DFT results

## RbOsTaO6 (Imma)
a test of r2SCAN+rVV10's magnetic order (no splitting calculated) results
average altermagnetic spin splitting (HSE06): 0.000 eV

## ScP3O9 (Cc)
r2SCAN0 results
theoretical band gap: 8.65 eV

## Rb₂ZnSiS₄ (C2)
DFT-HSE06 results
theoretical band gap: 4.27 eV

## LuTaO4 (P21)
DFT-PBE results
mean atomic volume: 11.5 Å^3/atom
experiment: LuTaO4 (P2/c): volume = 11.92 Å³/atom (diffraction)

## W2Cl6F (P42/mmc)
r2SCAN+U results
mean atomic volume: 26.2 Å^3/atom

## wurtzite LiBr
r2SCAN+rVV10 results
net magnetization: 0.00 Bohr magnetons per atom

## VCrP (P4/nmm)
DFT-PBE results
modulus of rigidity (G): 95 GPa
Young modulus: 248 GPa

## KBa₂CrTe₅ (Cmcm)
r2SCAN+rVV10 results
mean atomic volume: 33.6 Å^3/atom